Calculated properties

At the WC level, an O dopant on a N site (next to 2 Ge and 1 Si) in ordered Ge1.5Si1.5N4 (space group R3) (sublattice concentration 1/16) shows a calculated maximum bandgap in the neighbourhood of the Fermi energy of 1.511 eV and a calculated E_gap (HOMO-LUMO) of 0.000 eV.

In experiments on GaAs (F-43m), the surface energy is 0.76 J/m² (single crystal, (110) face, double cantilever beam). At the PET-OMAD-S (machine-learned potential) level, the (11-20) surface of wurtzite GaAs (space group P63mc) (4.0 Å film) shows a surface formation energy of 0.53 J/m2.

When SnSe2 (P-3m1) is measured, the electron affinity is 5.18 eV (n-type). At the LDA level, a free-standing 2D crystal of CdI2-type tin(IV) selenide (number of layers: 3) shows an electron affinity (EA) of 5.41 eV.

In the lab, MgWO4 (P2/c) shows an optical gap of 4.17 eV (at an unstated temperature, by ultraviolet–visible spectroscopy, on a sample made by solid-state reaction). According to HSE, the (010) surface of huanzalaite (magnesium tungsten oxide) (17.3-Å-thick slab) has a calculated band gap Eg of 4.87 eV.

According to MACE-MPA-0+D3(BJ) (machine-learned potential), ordered GaSe0.5S0.5 (space group P3m1) has a volume of 23.4 Å^3/atom.

At the GGA-PBE level, a Ti dopant on an Al site in InAlO3 (space group P63/mmc) (sublattice concentration 1/8) (remark: doubtful) shows a total spin magnetic moment of the cell of 0.441 Bohr magnetons and a largest on-site spin moment of 0.374 Bohr magnetons.

According to GGA-PBE, cubic Laves phase Ni2Hf has a density of states within about 0.4 eV of the Fermi energy of 0.775 states/eV per atom.

According to GGA-PBEsol, the Ru2YSi2(100) surface (space group I4/mmm) (6.2-Å-thick slab) has a density of states within about 0.2 eV of the Fermi energy of 0.681 states/eV per atom.

As measured, bulk ZnSe (P63mc) has a band gap of 2.79 eV (single crystal, 295 K, photoconductivity maximum). According to HSE06@PBE, the (11-20) surface of wurtzite ZnSe (space group P63mc) (6.0 Å film) has a calculated lowest direct bandgap of 3.317 eV.

At the PBE0@PBE level, NbHfNO3 (space group P21) shows a calculated lowest direct bandgap of 4.914 eV.

According to GGA-PBE, Nb13Ta2C6N9 (space group Cm) (distant pair) has a density of states within about 0.4 eV of the Fermi energy of 0.451 states/eV per atom and an E(pair) − E(isolated defects) of 0.014 eV.

In the lab, MgGeO3 (C2/c) shows a volume of 10.88 Å³/atom (293 K, diffraction). According to MACE-MPA-0 (machine-learned potential), MgGeO3 (space group C2/m) has a volume of 10.5 Å^3/atom.

When ZnS (sphalerite, F-43m) is measured, the band gap is 3.6 eV (at Γ). At the PBE0 level, 15R-zinc(II) sulfide shows a calculated maximum bandgap in the neighbourhood of the Fermi energy of 4.092 eV and a calculated E_gap (HOMO-LUMO) of 4.092 eV.

At the GGA-PBE level, the HgPt2Fe(110) surface (space group P4/mmm) (8.1-Å-thick slab) shows a surface formation energy of 1.28 J/m2.

At the r2SCAN+rVV10 level, the tetragonal zircon bismuth orthovanadate(110) surface (space group I41/amd) (5.2-Å-thick slab) shows a calculated lowest direct bandgap of 3.622 eV.

At the GGA-PBE level, a neutral Cd vacancy in a sheet of HgCd2Cl6 (relative to the pure elements, supercell of 27 atoms) shows an E_f of 5.04 eV.

At the GGA-PBE level, the GaAuMg2Li4(11-20) surface (space group R3m) (4.6-Å-thick slab) (remark: doubtful) shows a density of states within about 0.2 eV of the Fermi energy of 0.307 states/eV per atom.

At the PBE+D3(BJ) level, a free-standing 2D crystal of V2O2ClBr (space group Pmm2) (number of layers: 2) shows a cleaving energy of 0.29 J/m2.

According to PET-MAD-S 1.6 (machine-learned potential), the (100) surface of BaSrF4 (space group P4/nmm) (8.4 Å film) has a surface formation energy of 0.56 J/m2.

At the HSEsol level, a neutral Bi vacancy in a sheet of bismuth triselenide (Bi2Se3) (supercell of 35 atoms) (remark: doubtful) shows an ionization potential (IP) of 6.58 eV.

According to r²SCAN, a neutral Ge vacancy in WGeSi (space group I4mm) (supercell of 27 atoms) has a density of states within about 0.4 eV of the Fermi energy of 0.335 states/eV per atom.

According to r2SCAN+D3(BJ), a N dopant on an O site in alpha-stannous oxide (sublattice concentration 1/16) has a density of states within about 0.4 eV of the Fermi energy of 0.083 states/eV per atom.

According to PBE+D3(BJ), a neutral Te vacancy (site 2 of 2) in MoWS3Te (space group P3m1) (supercell of 36 atoms) has an average outward breathing displacement of the defect's nearest neighbours of -0.074 Å and a max. displacement of host atoms of 0.095 Å.

According to GGA-PBE, SnPb4Se5 (space group I4/mmm) has a volume of 29.6 Å^3/atom.

According to GGA-PBEsol, the (010) surface of CrCoCu (space group Imm2) (8.7 Å film) (remark: doubtful) has a surface formation energy of 3.15 J/m2.

At the r²SCAN level, a Zr dopant on a Ta site in Nb2TaP3 (space group Fdd2) (x_Zr = 16.7%) shows an a of 4.724 Å, a unit-cell parameter b of 14.17 Å, a unit-cell edge length c of 11.49 Å, a mean distance between the dopant and its 6 nearest neighbours of 2.594 Å and a ΔV_atom/V_atom of 1.021 %.

At the r2SCAN+rVV10 level, a Cl dopant on an O site (next to 1 Cd and 3 Sn) in Sn2CdO3 (space group C2/m) (sublattice concentration 1/18) (remark: doubtful: it includes the strain energy of another functional's geometry) shows an energy of substitution of 2.36 eV.

At the MACE-MPA-0 (machine-learned potential) level, the chalcopyrite copper gallium selenide(110) surface (3.9-Å-thick slab) shows a surface formation energy of 0.31 J/m2.

At the PET-MAD-S 1.6 (machine-learned potential) level, the (110) surface of SnS2 (space group I-42d) (7.8 Å film) shows a surface formation energy of 0.61 J/m2.

At the GGA-PBE level, the (010) surface of GeSi3C (space group Cm) (7.1 Å film) (remark: doubtful: it includes the strain energy of another functional's geometry) shows a surface formation energy of 1.27 J/m2.

According to GGA-PBEsol, a Se dopant on a S site in manganese monosulfide (MnS) (space group R-3m) (sublattice concentration 1/14) has an a of 3.587 Å, a unit-cell edge length c of 8.684 Å, a mean distance between the dopant and its 6 nearest neighbours of 2.626 Å and a ΔV_atom/V_atom of 1.024 %.

At the r²SCAN level, GaHf2Sb3 (space group P-4m2) shows a density of states within about 0.4 eV of the Fermi energy of 0.352 states/eV per atom.